Calculated properties

With DFT (r2SCAN), we obtain for monoclinic La4Co2ZnCd2 intermetallic (space group Pm) a calculated electronic band gap of 0.00 eV.

With DFT (PBEsol), we obtain for orthorhombic zirconium nickel germanide ZrNiGe (space group Pnma) (+3% uniaxial strain along [100]) a calculated electronic band gap of 0.00 eV.

Calculations on triclinic C4H10O (space group P1) with rVV10 yield a calculated electronic band gap of 5.68 eV.

With DFT (PBEsol), we obtain for tetragonal Mn2Fe3Pd2Ni3 intermetallic (space group P4/mmm) a calculated electronic band gap of 0.00 eV.

With DFT (PBEsol), we obtain for β-yttrium pyrosilicate (space group C2/m) a calculated electronic band gap of 4.83 eV.

Calculations on tetragonal scandium silver selenide ScAgSe2 (space group P-421m) with hybrid DFT (HSE06) yield a calculated electronic band gap of 1.47 eV.

Calculations on hexagonal europium germanide EuGe3 (space group P63/mmc) with PBEsol+SOC yield a calculated electronic band gap of 0.00 eV.

Calculations on monoclinic strontium lanthanum tantalum oxide Sr2LaTaO6 (space group C2/m) (-2% biaxial strain in the (001) plane) with hybrid DFT (HSE06) yield a calculated electronic band gap of 5.05 eV.

Calculations on CaHfN2 (space group Pmmn) with DD-r2SCANH yield a calculated electronic band gap of 3.17 eV.

Calculations on tetragonal CrPt2Cd intermetallic (space group P4/mmm) with HISS yield a calculated electronic band gap of 0.00 eV.

Calculations on FeMnCo2Pt8 (space group P-31m) with hybrid DFT (HSE06) yield a calculated electronic band gap of 0.00 eV.

With hybrid DFT (HSE06), we obtain for orthorhombic TaWCo6 intermetallic (space group Pmm2) a calculated electronic band gap of 0.00 eV.

With DD-RSH-CAM, we obtain for CsSr2BiO5 (space group Immm) a calculated electronic band gap of 4.19 eV.

Calculations on tetragonal ordered CaIn0.5Ga0.5N (space group P4mm) with DFT (PBEsol) yield a calculated electronic band gap of 0.00 eV.

With DFT (PBEsol), we obtain for tetragonal AlMn intermetallic (space group P4/mmm) (+1.2% biaxial strain in the (001) plane) (remark: not the ground state) a calculated electronic band gap of 0.00 eV.

Calculations on monoclinic Hf2MnSe3S3 (space group Cm) (on the lattice of Ti2MnSe3S3) with rVV10 yield a calculated electronic band gap of 0.00 eV.

With r2SCAN+D3(BJ), we obtain for β-InSe (space group P63/mmc) (-1% uniaxial strain along [0001]) a calculated electronic band gap of 0.80 eV. In the lab, unstrained InSe (P63/mmc) shows a band gap of 1.28 eV.

Calculations on AuCu3-type uranium trialuminide (+1.5% uniaxial strain along [001]) with hybrid DFT (HSE06) (remark: not the ground state) yield a calculated electronic band gap of 0.00 eV. When unstrained UAl3 (Pm-3m) is measured, the band gap is 0 eV (a metal, no gap).

With hybrid DFT (HSE06), we obtain for Ca2ScAgTe4 (space group P2/m) a calculated electronic band gap of 0.92 eV.

Calculations on tetragonal Bi2OTe2 (space group P4/nmm) (at 2 GPa) with r2SCAN+D3(BJ) yield a calculated electronic band gap of 0.68 eV.

With hybrid DFT (HSE06), we obtain for rhombohedral ordered In0.75Ga0.25Sb (space group R-3m) a calculated electronic band gap of 0.00 eV.

With DFT (r2SCAN), we obtain for orthorhombic lithium orthotantalate (space group Pmn21) a calculated electronic band gap of 6.04 eV. In experiments on Li3TaO4 (alloy, Fm-3m), the band gap is 4.65 eV.

With MS2, we obtain for tetragonal CdCoOS (space group P4/nmm) a calculated electronic band gap of 0.00 eV.

Calculations on rhombohedral Ba2PtNi3 intermetallic (space group R-3m) with hybrid DFT (HSE06) yield a calculated electronic band gap of 0.00 eV.